Computed values

## Ni4AgZn5 (space group P4/mmm), +1.5% uniaxial strain along [110]
PET-OMat-S (machine-learned potential) results
E_strained − E_unstrained: 0.848 meV per atom
uniaxial stress (+ tensile, − compressive): 1.345 GPa

## tetragonal Pb2FeNbO6 (lead iron niobium oxide) (space group P4/mmm)
SevenNet-0 (machine-learned potential) results
volume per atom: 13.4 Å3/atom

## Cu2NiO3 (space group P42/mmc), +2.4% uniaxial strain along [110]
LDA results
volume per atom: 10.0 Å3/atom

## cubic intermetallic PtAg3 (space group Pm-3m)
PBE results
formation energy: 0.01 eV/atom

## VTaO4 (space group I41md)
PBE+U results
volume per atom: 11.5 Å3/atom

## tetragonal La2VAlO6 (lanthanum vanadium aluminum oxide) (space group P4/mmm)
PBEsol results
formation energy: -3.19 eV/atom

## orthorhombic GaAl3As4 (gallium aluminum arsenide) (space group Amm2)
PBEsol results
remark: doubtful: the k-mesh, or the interpolation on it, may be too coarse
direction-averaged optical dielectric constant: 10.49

## cadmoselite (cadmium selenide)
PBE+D3 results
volume per atom: 28.3 Å3/atom
expt.: volume 28.05 Å³/atom (diffraction)